Simulation summary

N12-SX predicts that PbSnTe2 in P4/mmm ((001) in-plane biaxial strain of -2.25%) has a theoretical band gap Eg of 0.20 eV.
r2SCAN+rVV10 gives Sn4SeS3 in Pm a ρ_calc of 5.412 g cm⁻³ and an average nearest-neighbor distance of 2.648 Å.
DFT-HSE06 predicts that UCo2P2 in P4/nmm has an electronic DOS in a window of about ±0.2 eV centered on the Fermi energy of 0.257 states/eV per atom, a spin polarization P close to the Fermi level of 15.16 % and a maximum site-projected spin moment of 1.837 Bohr magnetons.
OFR2 predicts that Co13Sn3 in Pm-3m has an electronic DOS in a window of about ±0.4 eV centered on the Fermi energy of 1.215 states/eV per atom, a spin polarization P close to the Fermi level of -68.96 % and a maximum site-projected spin moment of 1.963 Bohr magnetons.
DFT-PBEsol predicts that Hf5Au3 in P4/mmm has an average volume per atom of 19.7 Å3/atom.
HSEsol gives PbAl2O4 in P21/m (on the lattice of CaAl2O4) a theoretical lowest direct bandgap of 4.219 eV.
DFT-r2SCAN predicts that perovskite LaNiO3 in R-3c ((0001) in-plane biaxial strain of +1.5%) has an average volume per atom of 11.3 Å3/atom. Experimentally, unstrained LaNiO3 (R-3c) has a volume of 11.25 Å³/atom (diffraction).
SCAN predicts that AgCO3 in R-3c ((0001) in-plane biaxial strain of +1%) has a theoretical band gap Eg of 0.00 eV.
PBEsol+U+SOC gives Gd2S2Te in P-3m1 (on the lattice of Ac2S2Te) a maximum site-projected spin moment of 6.843 Bohr magnetons and a max. abs. orbital moment on a single atom of 0.007 Bohr magnetons.
DFT-PBEsol gives Sn2Ge3Se5 in Immm ((001) in-plane biaxial strain of -3%) an average volume per atom of 22.5 Å3/atom.
DFT-PBEsol gives hexagonal WO3 in P6/mmm (+1% biaxial strain in the (11-20) plane) an effective mass of electrons of 0.25 m_0. As measured, unstrained WO3 (P21/c) has an electron mass of 0.9 m_e (298 K, approximate value).
PET-OMAD-S (machine-learned potential) gives CdZrN2 in I41/amd (+0.5% axial strain in the [001] direction) an E(ε) − E(0) of 0.105 meV atom⁻¹ and an axial stress under uniaxial loading (tensile positive) of 0.567 GPa.